Computed values

Sn2GePb5 in Pmm2 / PET-OMAD-S (machine-learned potential) / V/N: 37.1 Å³/atom
Bi2Mg2Ba in P-3m1, no. 164 / rev-vdW-DF2 / V/N: 35.7 Å³/atom [measured: volume 33.63 Å³/atom (diffraction)]
Al4SbPS3 in P-6m2, at 2 GPa / RPBE+D3 / calculated Eg: 0.00 eV
ordered Hf0.5Zr0.5SSe, free-standing 2D crystal, biaxial in-plane strain ε = +1% / DFT (PBE) / conduction band minimum below the vacuum level: 5.21 eV
1T-CrTe2 / DFT-LDA / density of states at the Fermi level: 0.511 states/eV per atom / mean Fermi velocity ⟨vF⟩: 5.054 10⁵ m/s / spin polarisation near the Fermi level: 59.82 % / maximum local spin moment: 2.424 μ_B
PtMoTe4 in P-6m2, no. 187 / DFT-LDA / K0: 53 GPa
Ga2B3N3P2 in Cm, no. 8, pressure: 15 GPa / DFT (PBEsol) / calculated Eg: 0.84 eV
Na2SiO3 in Cmc21, no. 36 / PBEsol+D3 (remark: doubtful) / hole effective mass (harmonic mean over directions): 3.247 m_e
Sn4CuFe6 in R-3m, no. 166 / DFT (PBEsol) / E_f: 0.10 eV/atom
Tb4CoSb9 in C2/m / DFT (PBE) / E_f: -0.64 eV/atom
ordered CoCl1.5Br1.5, free-standing 2D crystal / hybrid DFT (HSE06) / calculated Eg: 2.93 eV
Ge2Bi3SbTe8, free-standing 2D crystal / DFT (r2SCAN) / calculated Eg: 1.06 eV
CuNiPt2 in P-6m2, no. 187 / DFT (r2SCAN) / N(E) within ~0.2 eV of EF: 0.912 states/eV per atom / mean Fermi velocity ⟨vF⟩: 3.839 10⁵ m/s / spin polarisation near the Fermi level: -55.40 % / maximum local spin moment: 0.994 μ_B
AlNaAsI in Fmmm, no. 69, -0.5% (010) biaxial strain / DFT (PBEsol) / calculated Eg: 1.10 eV
In5GaAl2N8 in Cm, -1.2% biaxial strain in the (001) plane / CHGNet 0.3.0 (machine-learned potential) / strain energy: 2.204 meV atom⁻¹ / mean in-plane stress σ∥ (positive = tensile): -2.089 GPa
MoSi2-type CuHf2 in I4/mmm, no. 139, -1.6% (001) biaxial strain / DFT (r2SCAN) / a: 3.110 Å / lattice constant c: 11.34 Å / D_calc: 12.74 g cm⁻³ / mean nearest-neighbour distance: 2.822 Å / shortest Cu–X distance (X in the first shell): 2.822 Å / longest Cu–X distance (X = first-shell neighbor): 3.110 Å [measured: unstrained CuHf2 (I4/mmm): a = 3.17, c = 11.133 Å (X-ray powder diffraction)]